DFT results

Q: What does r2SCAN meta-GGA give for Ti4Mg3N7 in C2/m, no. 12?
A: The net spin moment is 0.00 μ_B/atom.

Q: What does r2SCAN meta-GGA give for BiNaSe2 in R-3m, no. 166?
A: The ρ_calc is 6.02 g/cc, the formation energy ΔEcp relative to the most competing phases is -74 meV atom⁻¹ and the E_coh per atom is 2.96 eV per atom.
Experiment gives BiNaSe2 (NaCl type, disordered cations, Fm-3m) a density of 6.4 g/cm³ (powder, pycnometer).

Q: What does r2SCAN meta-GGA give for TlBaP in Pnma, no. 62?
A: The ρ_calc is 6.54 g/cc, the formation energy ΔEcp relative to the most competing phases is 27 meV atom⁻¹ and the E_coh per atom is 3.30 eV per atom.

Q: What does r2SCAN+rVV10 give for ordered Cd0.5Zn0.5S in I-42d, no. 122?
A: The volume is 22.0 A^3/atom.

Q: What does HSE06 hybrid DFT give for InLaO3 in P63cm, no. 185?
A: The calculated energy band gap is 3.67 eV.

Task: estimate the r2SCAN meta-GGA result for Mg2Si in P42/mnm, no. 136.
Answer: ΔEf 0.02 eV per atom
Experimentally, Mg2Si (Fm-3m) has a formation enthalpy of -67 kJ/mol.

Task: estimate the r2SCAN, for one domain at 0 K result for Ga2YLaO6 in R3, no. 146.
Answer: absolute value of the piezoelectric charge constant d33 along the c axis 15.7 pC/N

Q: What does a learned potential, at 300 K with vibrations, on a structure that the potential relaxed and DFT didn't give for HfSi2 in P6222?
A: The volume at room temperature from a machine-learned potential including vibrational effects is 16.19 A^3/atom.
In experiments on HfSi2 (Cmcm), the volume is 16.23 Å³/atom (diffraction).

Task: estimate the PBE0 result for LuAG (Al5Lu3O12).
Answer: high-frequency dielectric constant 3.31, min ω_opt(Γ) 87 cm-1 and highest Γ-point phonon frequency including LO–TO splitting 886 cm-1

Task: estimate the time-dependent r2SCAN result for Cu5Pt2Ge in Pbam, no. 55.
Answer: TDDFT principal electron energy-loss peak position 25.5 eV

Q: What does vdW-DF-cx give for RhSeBr in R3m?
A: The ρ_calc is 6.58 g/cc and the formation energy ΔEcp relative to the most competing phases is 0 meV atom⁻¹.

Q: What does HSE06 hybrid DFT give for Hg2TaNbO6 in P3?
A: The calculated smallest direct band-gap energy Eg,dir is 3.60 eV, the calculated E_gap with SO coupling is 3.23 eV, the ρ_calc is 6.99 g/cc and the formation energy ΔEcp relative to the most competing phases is 24 meV atom⁻¹.

Q: What does derived from perturbation theory for the dielectric response (r2SCAN) give for Pb3SnGe4Te8 in R3m?
A: The maximum principal refractive index n_max is 5.73 and the ⟨Z*⟩(Ge) is 5.87 e.

Q: What does r2SCAN meta-GGA give for Ti2O2N in C2/c?
A: The ΔEf is -2.68 eV per atom.

Task: estimate the HSE06 hybrid DFT result for LiTl2FeF6 in Fm-3m.
Answer: calculated smallest direct band-gap energy Eg,dir 3.57 eV

Task: estimate the r2SCAN+rVV10 result for Li2Sr3Ge3 in Cmcm.
Answer: net spin moment 0.00 μ_B/atom

Q: What does r2SCAN+rVV10 give for the (100) AlTa5Sb2 surface in I4/mcm, no. 140?
A: The E_surf is 1.98 J/m2.

Task: estimate the r2SCAN+rVV10 result for ScBiO4 in P2/c, no. 13.
Answer: modulus of rigidity 68 GPa and Young's modulus 179 GPa

Task: estimate the strained cells' stresses (r2SCAN+rVV10) result for Cd2SbAs in P212121 (temperature: 600, bands: hse06, carriers: electrons, doping: 19).
Answer: longitudinal elastic constant supplied to AMSET 86 GPa

Q: What does r2SCANh give for Hf4Rb4Ge3O16 in P-4, no. 81?
A: The net spin moment is 0.00 μ_B/atom.

Task: estimate the DFT (PBEsol) result for the (100) ZnIr5NiLi3 surface in Cm, no. 8 (no spin).
Answer: E_surf 1.67 J/m2

Q: What does HSE06 hybrid DFT give for TaDy2LiO6 in P21/c, no. 14 (remark: 4f levels left out)?
A: The calculated smallest direct band-gap energy Eg,dir is 5.89 eV.

Task: estimate the r2SCAN meta-GGA result for Na3Mg6Sc(PO4)6 in R-3c.
Answer: ΔEf -2.78 eV per atom

Task: estimate the r2SCAN meta-GGA result for VCrO4 in Cmmm, no. 65.
Answer: ρ_calc 4.82 g/cc, formation energy ΔEcp relative to the most competing phases 69 meV atom⁻¹, E_coh per atom 5.68 eV per atom and DOS(EF) 0.33 per eV per atom